- O₇Ta₂W in P2₁/c, monoclinic: r²SCAN+rVV10 density 9.46 g/cm³, energy above competing phases 19 meV/atom, cohesive energy 7.32 eV/atom
- NbV2Si in P42/mmc: r²SCAN density 6.53 g/cm³, energy above competing phases 146 meV/atom, cohesive energy 5.51 eV/atom, states at Fermi level 1.04 per eV per atom
- LaNbO₃ in Pnma, orthorhombic: r²SCAN largest atomic moment 0.65 μB, magnetisation 0.00 T, lead of parallel spins over the best other order -117 meV per magnetic atom
- IrSbTe in Pmn21, no spin: r²SCAN+rVV10 formation energy -0.5 eV/atom
- BeAl2O4 in Pnma: r²SCAN+rVV10 volume 8 Å³/atom; vs experiment: volume 8.14 Å³/atom (diffraction)
- BiO₄Pt₃(211) surface in Pm-3n, cubic: GGA-PBEsol (remark: perhaps lowered by a distortion) surface energy 0.4 J/m2
- kalininite (zinc thiochromite), (100) face: r²SCAN surface energy 0.9 J/m2
- CoHMn₃ in P4/mmm, tetragonal: r²SCAN shear modulus 75 GPa, Young's modulus 181 GPa
- D03 Co₃Fe(100) surface: r²SCAN surface energy 2.7 J/m2
- Ag3SbO3 in P-3: r²SCAN+rVV10 volume 15 Å³/atom
- BeHgTe₂ in I-42d, tetragonal: r²SCAN+rVV10 calculated band gap 1.5 eV
- N₃ScSrZr in P4/nmm, tetragonal: r²SCAN net magnetic moment 0.0 μB/atom